DFT results

crystal, space group, case, functional, remark, result, lab value
Au3In2 intermetallic, "P-3m1, No. 164", +1.2% isotropic strain within the (0001) plane, GGA-PBE, -, a-axis length 4.752 Å; unit cell dimension c 5.715 Å; ρ_calc 12.19 g/cm3; average nearest-neighbour interatomic distance 2.832 Å; distance from indium to the closest atom in its first coordination shell 2.801 Å; maximum distance from In to its first-shell neighbors 3.443 Å, "unstrained Au3In2 (P-3m1): a = 4.537, c = 5.659 Å (X-ray diffraction)"
Al3P2As, "P3m1, No. 156", [0001] axis strained uniaxially by -3.6%, GFN1-xTB (tight binding), -, volume 21 A^3/atom, -
yttrium palladium scandium oxide YPdScO4, "I4mm, No. 107", -, GGA-PBE, -, calculated energy gap 0.2 eV, -
hafnium oxide HfO2, "P6422, No. 181", at 4 GPa, GGA-PBE, -, ρ_calc 6.999 g/cm3; average nearest-neighbour interatomic distance 1.950 Å; distance from hafnium to the closest atom in its first coordination shell 1.950 Å; maximum distance from Hf to its first-shell neighbors 1.950 Å; relative volume change -33.06 %, "HfO2 (tetragonal, P42/nmc) at ambient pressure: density = 10 g/cm³ (high-temperature form)"
Zn3Cd2S3Se2, "R3m, No. 160", [0001] axis strained uniaxially by +3%, GGA-PBEsol, -, strain-induced change in total energy 5.783 meV per atom; stress along the uniaxial loading direction (positive for tension) 2.854 GPa, -
fluorite-type LaH2, -, initial space group I4/mmm, PBE+D4, -, volume 14 A^3/atom, volume = 15.17 Å³/atom (diffraction)
Zn2SeTe, "R3m, No. 160", -, PBEsol+D3(BJ), without LO-TO splitting, highest optical phonon frequency at Γ 227 1/cm, -
Sr3HfTi2O9, Cmmm, +1% biaxial strain in the (001) plane, GGA-PBEsol, -, volume 13 A^3/atom, -
titanium niobium molybdenum carbide TiNb2MoC2, "Cm, No. 8", -, MACE-MPA-0 (machine-learned potential), -, enthalpy of formation -0.5 eV per atom, -
YLuAl2O6, P-3m1, -, GGA-PBEsol, -, a-axis length 3.397 Å; unit cell dimension c 11.37 Å; ρ_calc 6.045 g/cm3; average nearest-neighbour interatomic distance 1.925 Å; distance from lutetium to the closest atom in its first coordination shell 2.197 Å; maximum distance from Lu to its first-shell neighbors 2.197 Å, -
VO2(R), -, "[001] axis strained by -3.6%, remaining dimensions unchanged", MACE-MPA-0 (machine-learned potential), -, strain-induced change in total energy 14.83 meV per atom; stress along the uniaxial loading direction (positive for tension) -12.83 GPa, -
fcc Fe, "Fm-3m, No. 225", -, GGA-PBE, not the ground state, density of states within about 0.2 eV of the Fermi energy 1.484 states/eV per atom; mean magnitude of the group velocity on the Fermi surface 3.757 10⁵ m/s; spin polarization P close to the Fermi level 12.65 %; Hill shear modulus 140.6 GPa; Hill Young's modulus EH 346.2 GPa; C11 340.8 GPa, "Young's modulus = 120 GPa (austenite (fcc), 1185 K, dynamic technique), C11 = 154 GPa (fcc, 1428 K); Fe (Im-3m): shear modulus = 81.6 GPa (293 K, soft)"
indium aluminum oxide InAlO3, "R3m, No. 160", -, MACE-MPA-0 (machine-learned potential), without LO-TO splitting, highest optical phonon frequency at Γ 674 1/cm, -
hafnium zirconium nitride Hf4Zr3N7, "R-3m, No. 166", -, GGA-PBEsol, -, density of states within about 0.4 eV of the Fermi energy 0.303 states/eV per atom, -
PtPd5Ge2Si, Pm, -, PET-OMat-S (machine-learned potential), without LO-TO splitting, highest optical phonon frequency at Γ 323 1/cm, -
lithium beryllium phosphide LiBeP, "P4/nmm, No. 129", -, PET-OMat-S (machine-learned potential), -, Hill shear modulus 45.62 GPa; Hill Young's modulus EH 108.8 GPa; C11 165.1 GPa; C12 2.85 GPa; C13 20.74 GPa; C33 114.8 GPa, -
cesium lutetium zirconium oxide CsLuZr2O6, "Amm2, No. 38", at 1.5 GPa, MACE-MPA-0+D3(BJ) (machine-learned potential), -, volume 15 A^3/atom, -
tetragonal GeS2, "I-42d, No. 122", -, DFT-LDA, -, volume 22 A^3/atom, volume = 22.88 Å³/atom (diffraction)
beta-SiC, -, +3% isotropic strain within the (001) plane, PET-OMat-S (machine-learned potential), -, volume 11 A^3/atom, unstrained SiC (F-43m): volume = 10.35 Å³/atom (diffraction)
CuLaOSe, "P4/nmm, No. 129", -1.5% isotropic strain within the (110) plane, r2SCAN+D3(BJ), -, orientationally averaged effective hole mass (harmonic average) 0.677 m₀; strain-induced change in total energy 3.810 meV per atom; mean biaxial stress (tension positive) -2.240 GPa, "CuLaOSe (P4/nmm): hole mass = 1.6 m_e (film, 1.7e+21 carriers per cm³, Mg-doped, degenerate, Drude analysis with Hall data, free-carrier absorption)"
tin sulfide SnS2, -, "isolated sheet, uniaxial strain of +4% parallel to the shortest primitive vector", GGA-PBEsol, without LO-TO splitting, highest optical phonon frequency at Γ 348 1/cm, -
delta′-NbN, "P63/mmc, No. 194", -, r2SCAN meta-GGA, doubtful, mean magnitude of the group velocity on the Fermi surface 4.595 10⁵ m/s, -
V3Co2NiSi3, P3m1, +1.6% uniaxial strain along [1-100], MACE-MPA-0 (machine-learned potential), -, volume 14 A^3/atom, -
SnGeSi2O8, "Imm2, No. 44", [010] axis strained uniaxially by +1.5%, optB88-vdW, -, volume 10 A^3/atom, -